DFT results

1. BaAsP2 in P-1: DFT (PBEsol) calculated E_gap 0.3 eV
2. MgSnPSb in I2₁2₁2₁, no. 24: r2SCANh calculated E_gap 1.2 eV
3. CrV₂WN₄ in P6̄m2, no. 187, P-6m2 order with 9% unlike pairs: DFT (r2SCAN) mass density 9.178 g/cm³, avg. NN distance rNN 2.075 Å, cell length a 2.774 Å, unit-cell parameter c 21.39 Å
4. Sn₂Si₅C in I4̄, no. 82, +3.6% biaxial strain in the (001) plane: MACE-MPA-0 (machine-learned potential) E(ε) − E(0) 9.836 meV/atom, mean biaxial stress (tension positive) 2.186 GPa
5. YFeSi in Pnma, no. 62: WC density of states within about 0.4 eV of the Fermi energy 1.060 states/eV per atom
6. HfFeH in Pmma, no. 51: DFT (PBEsol) bulk modulus B0 173 GPa
7. Nb₆WSi in Pm3̄, no. 200, on the lattice of V6WSi: r2SCAN+rVV10 density of states within about 0.2 eV of the Fermi energy 0.506 states/eV per atom
8. GaAl4AsSb4 in Imm2: hybrid DFT (HSE06) calculated minimum vertical band gap 1.322 eV
9. Ba2SrTa2O8 in R-3m, on the lattice of Ba2SrV2O8: hybrid DFT (HSE06) electron effective mass 0.43 m_e
10. Co₂Al₂Cu in R3m, no. 160: MACE-MPA-0 (machine-learned potential) softest optical mode frequency at q = 0 (negative if unstable) 78.50 cm-1
11. Mn₂IrRu₂PtAl₂ in P4̄m2, no. 115, on the lattice of Mn2IrCo2PtAl2: hybrid DFT (HSE06) calculated E_gap 0.0 eV
12. GdPd2Si2 in I4/mmm, -4.5% uniaxial strain along [001]: DFT (PBEsol) magnetization M 1.4 μ_B/atom
13. V₅Se₄ in I4/m, no. 87, +2.25% biaxial strain in the (001) plane: DFT (PBEsol) E(ε) − E(0) 11.82 meV/atom, mean biaxial stress (tension positive) 5.497 GPa
14. Cs₂RhF₆ in P3̄m1, no. 164: DFT (r2SCAN) bulk modulus B0 25 GPa
15. SrCa3Cu4 in P3m1, -2% uniaxial strain along [1-100]: hybrid DFT (HSE06) calculated E_gap 0.0 eV
16. SnGe₁₂Si₃ in Pm, no. 6: DFT-LDA volume 22 A^3/atom
17. SrFeAl₂ in P2₁/m, no. 11: DFT (r2SCAN) cell length a 4.175 Å, b lattice parameter 7.233 Å, unit-cell parameter c 6.265 Å, mass density 3.675 g/cm³, avg. NN distance rNN 2.686 Å, lattice angle β of the conventional cell 109.4 deg
18. YCu₂AlGa in I4mm, no. 107, at 20 GPa: DFT-LDA density of states within about 0.2 eV of the Fermi energy 0.492 states/eV per atom
19. HfTiCl₆ in Fm3̄m, no. 225: DFT (PBEsol) calculated E_gap 0.0 eV
20. Al7PSb6 in I-4m2, +0.5% uniaxial strain along [100]: hybrid DFT (HSE06) volume 28 A^3/atom
21. TaO₂ (tantalum dioxide) in I4₁/a, no. 88: r2SCAN+SOC volume 12 A^3/atom; vs measured: volume = 11.31 Å³/atom (diffraction)
22. CCl₃F₃Si in C2/m, no. 12, at 1.5 GPa: r2SCAN+D3(BJ) calculated minimum vertical band gap 6.717 eV
23. Cs2CuCl3Br in I4mm: DFT (PBEsol) volume 30 A^3/atom
24. Au₄Cu₃Zn in I4/mmm, no. 139: MS-B86bl calculated E_gap 0.0 eV